First-principles data

Cd2 Mg1 Te3 [C2] (strained +1.5% in shear between [100] and [010]) was studied in PET-MAD-S 1.6 (machine-learned potential), where its strain-induced change in total energy equals 0.389 meV atom⁻¹ and its tangential stress equals 0.260 GPa.

Co5 Ir1 [P4/mmm] ((001)-plane biaxial strain: -1%) was studied in OFR2, where its total magnetic moment per atom equals 1.36 Bohr magnetons per atom.

C8H10 [P21/c] was studied in HSE06+D3, where its volume equals 8.7 Å^3/atom. Experimentally, it has a volume of 9.18 Å³/atom (160 K, diffraction).

Within HSE06 hybrid DFT, Ba3 Hf1 Mn2 O9 [P3m1] is found to have a total magnetic moment per atom of 0.00 Bohr magnetons per atom.

cubic TiS2 [Fd-3m] (-2% biaxial strain in the (110) plane) was studied in r2SCAN meta-GGA, where its volume equals 19.1 Å^3/atom. Measurements on unstrained TiS2 (C2/m) find a volume of 39.12 Å³/atom (diffraction).

Li4HF3 [Pm-3m] (-1.5% uniaxial strain along [111]) was studied in HSE06 hybrid DFT, where its calculated bandgap energy equals 8.69 eV.

zinc metavanadate [Amm2] was studied in r2SCAN meta-GGA, where its E_form equals -2.28 eV/atom.

C18H12N4 [P-1] (1.5 GPa) was studied in r2SCAN+D3(BJ), where its length of lattice vector a equals 6.268 angstrom, its cell length b equals 7.207 angstrom, its c-axis length equals 7.728 angstrom, its mass density equals 1.459 g cm⁻³, its average nearest-neighbor distance ⟨dNN⟩ equals 1.139 angstrom and its shortest C–X distance (X in the first shell) equals 1.080 angstrom. Experimentally, C18H12N4 (P-1) has a = 6.389, b = 7.608, c = 8.311 Å (single crystal, 295 K, single-crystal X-ray diffraction, on the paper's own axes).

Within DD-r2SCANH, In1 O3 Sn1 [P-31m] is found to have a calculated lowest direct band-gap energy E_dir of 3.221 eV.

Within r2SCAN meta-GGA, Bi1 I6 K1 Mg1 [P312] is found to have a volume of 44.4 Å^3/atom.

Ge2 Mg2 P1 Sb3 [C2] was studied in r2SCAN meta-GGA, where its volume equals 28.7 Å^3/atom.

Co1 Pt2 Zn1 [P4mm] was studied in MACE-MPA-0 (machine-learned potential), where its elastic stiffness c44 equals 95.15 GPa, its VRH Poisson's ratio equals 0.340, its longitudinal wave velocity of the polycrystalline aggregate equals 4.301 km/s, its aggregate shear-wave velocity VS equals 2.119 km/s and its ΘD (elastic) equals 293.5 K.

C17H10N5O8Se4 [P-1] was studied in mTASK (remark: doubtful), where its electron band mass equals 5.73 m_e.

Within rev-vdW-DF2, CdO [Fm-3m] is found to have an elastic stiffness c44 of 45.00 GPa, a VRH Poisson's ratio of 0.341, a longitudinal wave velocity of the polycrystalline aggregate of 4.966 km/s, an aggregate shear-wave velocity VS of 2.440 km/s and a ΘD (elastic) of 342.6 K. As measured, it has a Debye temperature of 255 K (NaCl structure, diffraction, divalent-ion scattering factors, X-ray Debye-Waller factors).

Within r2SCAN meta-GGA, Cr1 Mo1 V8 [C2/m] (at the lattice parameters of TaV8Mo) is found to have a density of electronic states g(E) within roughly 0.2 eV on either side of the Fermi level of 1.455 states/eV per atom.

Within r2SCAN meta-GGA, Fe1 Mn1 Mo1 Zn1 [F-43m] (remark: doubtful) is found to have a ΘD (elastic) of 364.4 K.

Within r2SCAN meta-GGA, Al3 As2 In1 P2 [P3m1] is found to have a volume of 22.9 Å^3/atom.

Within LAK, MnAl12 [Im-3] (+0.75% biaxial strain in the (001) plane) is found to have a density of electronic states g(E) within roughly 0.4 eV on either side of the Fermi level of 0.261 states/eV per atom.

Within MN12-SX, zinc aluminate spinel [Fd-3m] (strained +3% in shear between [001] and [110]) is found to have a calculated bandgap energy of 5.85 eV.

dinickel boride [I4/mcm] (+1% [001] uniaxial strain) was studied in PET-OMAD-S (machine-learned potential), where its volume equals 8.5 Å^3/atom. Experimentally, unstrained Ni2B (I4/mcm) has a volume of 8.82 Å³/atom (diffraction).

Within DFT (PBEsol), Nb8Al [I4/mmm] (remark: without LO-TO splitting) is found to have a maximum zone-center phonon frequency (no LO-TO splitting) of 296 cm⁻¹.

Within MACE-MPA-0 (machine-learned potential), Co8 Ru1 [I4/mmm] is found to have a K0 of 201 GPa.

Within PBEsol+D3(BJ), InGa2Se3 [C2/m] is found to have a calculated bandgap energy of 0.77 eV.

La1 Na1 O6 Zr2 [P4/mmm] was studied in r2SCAN meta-GGA, where its E_form equals -3.48 eV/atom.

Ta3NbMo2 [I4/mmm] (+1% biaxial strain in the (001) plane) was studied in r2SCAN meta-GGA, where its out-of-plane strain ε⊥ for the (001) orientation equals -1.012 %.

Au2 C1 Co1 Mg1 [P4/mmm] (at the lattice parameters of MgRh2CoC) was studied in LDA+SOC, where its total magnetic moment per atom equals 0.13 Bohr magnetons per atom.

Pb1 S1 Se1 Sr1 [R3m] was studied in DFT (PBEsol), where its calculated bandgap energy equals 1.50 eV.

Within rev-vdW-DF2, Mo2 Se8 Sn1 V1 [P3m1] is found to have a mass density of 6.307 g cm⁻³, an average nearest-neighbor distance ⟨dNN⟩ of 2.583 angstrom, a length of lattice vector a of 3.486 angstrom, a c-axis length of 24.85 angstrom and an average nearest-neighbor distance at the 6-coordinate Mo site of 2.582 angstrom.

LiSc2BiO6 [R3] (R3 order with 75% unlike pairs) was studied in r2SCAN+D3(BJ), where its total energy with respect to the R3 configuration with 100% unlike-atom pairs equals -19.55 meV atom⁻¹.

Fe1 Pt6 Zn1 [P4/mmm] was studied in rMS-RPBEl, where its density of electronic states g(E) within roughly 0.2 eV on either side of the Fermi level equals 0.731 states/eV per atom, its degree of spin polarisation around EF equals 10.29 % and its largest atomic spin magnetic moment equals 3.390 Bohr magnetons.

Na2AgAuS2 [P-6m2] was studied in DFT-LDA, where its E_form equals -0.61 eV/atom.

Within PET-OMat-S (machine-learned potential), Fe1 Pt9 W2 [P4/mmm] is found to have a volume of 15.4 Å^3/atom.